Simulation summary

PET-MAD-S 1.6 (machine-learned potential) gives Zr2InAl (P4/mmm) a cell volume per atom of 20.6 Å³ per atom. PBEsol predicts that Rb4IBr3F4 (Amm2) has a formation energy of -1.89 eV per atom. HSE03 gives AgCuNi2O4 (P-6m2) a calculated band-gap energy of 0.00 eV. LDA gives BeZn3STe3 (R3m) a cell volume per atom of 23.4 Å³ per atom. r²SCAN+D3(BJ) predicts that HfS3 (P21/m) (-3% axial strain in the [010] direction) has a maximum first-shell Hf–neighbour separation r_max of 2.706 angstrom and an average transverse strain of 0.695 %. mBEEF predicts that CsRbLi2Se2 (P4mm) has a cell volume per atom of 28.1 Å³ per atom. PET-OMat-S (machine-learned potential) predicts that SnGe2C (R3m) has a G_VRH of 47.84 GPa, a Hill Young's modulus EH of 118.9 GPa, a C11 of 152.0 GPa, a C12 of 45.73 GPa, a C13 of 30.82 GPa and a C33 of 175.1 GPa. r2SCAN gives SnSi5C6 (P-4m2) a cell volume per atom of 11.2 Å³ per atom. HSE06 predicts that Sc3Ir2Sn (P4/mmm) has a cell volume per atom of 18.7 Å³ per atom. PBEsol gives Ga4PAs2Sb (R3m) a G_VRH of 38.31 GPa, a Hill Young's modulus EH of 96.22 GPa, a C11 of 120.8 GPa, a C12 of 42.49 GPa, a C13 of 32.37 GPa and a C33 of 135.3 GPa. r²SCAN+D4 gives SrZnB2O5 (C2) a cell volume per atom of 11.7 Å³ per atom. PBEsol gives TiIr (Cmmm) (ε_biax = +1.5% in the (001) plane) a cell volume per atom of 14.9 Å³ per atom. As measured, unstrained TiIr (P4/mmm) has a volume of 14.74 Å³/atom (diffraction). HSE06 predicts that AuNi (Pm-3m) (remark: without LO-TO splitting) has a top zone-centre optical mode of 205 1/cm. PET-OMat-S (machine-learned potential) predicts that LaNi2Ga (P63/mmc) has a C44 of 19.31 GPa, a Hill-averaged Poisson ratio of 0.333, a polycrystalline longitudinal sound velocity of 4.061 km/s, an aggregate shear-wave velocity VS of 2.031 km/s and a Debye temperature from elastic constants of 257.2 K. AM05 gives HfTaB4 (P6/mmm) an average DOS within approximately ±0.2 eV of the Fermi level of 0.207 states/eV per atom. PBEsol gives Ba2FeTaO6 (Fm-3m) (lattice parameters set to Ba2AlTaO6 values) an average DOS within approximately ±0.2 eV of the Fermi level of 0.205 states/eV per atom, a spin polarization ratio near the Fermi energy of 11.03 % and a maximum site-projected spin moment of 3.781 μB. r²SCAN+D3(BJ) predicts that ZrTiSe2Te2 (P3m1) has a cell volume per atom of 26.5 Å³ per atom. HSE06 predicts that ScTiZn4Al2 (P4/mmm) has a calculated band-gap energy of 0.00 eV. PBEsol gives HP-Bi2O3 (ε_biax = -1.6% in the (10-10) plane) a cell volume per atom of 15.0 Å³ per atom. Experiment gives unstrained Bi2O3 (P-421c) a volume of 16.91 Å³/atom (diffraction). PBEsol gives MgBeSe2 (I-42d) an effective mass of electrons of 0.38 mₑ. r2SCAN gives V4NiPd (Cmmm) (+3% biaxial strain in the (001) plane, other dimensions held) an average DOS within approximately ±0.2 eV of the Fermi level of 1.093 states/eV per atom, a total energy per atom referenced to zero strain of 29.83 meV/atom and a mean in-plane stress (negative in compression) of 11.41 GPa. PBEsol+SOC gives Ag2MnPbTe4 (I-42m) a magnetization M of 0.50 μ_B/atom. MACE-MPA-0 (machine-learned potential) gives ScHf3Ti2 (P-62m) a bulk modulus B of 108 GPa. PET-OMat-S (machine-learned potential) predicts that InAl3Sb4 (P-43m) (at 1 GPa) has a Tr(κL)/3 at 300 K of 15.30 W m-1 K-1 and an isotopically pure lattice thermal conductivity κ_pure at 300 K, averaged over x, y and z of 15.43 W m-1 K-1.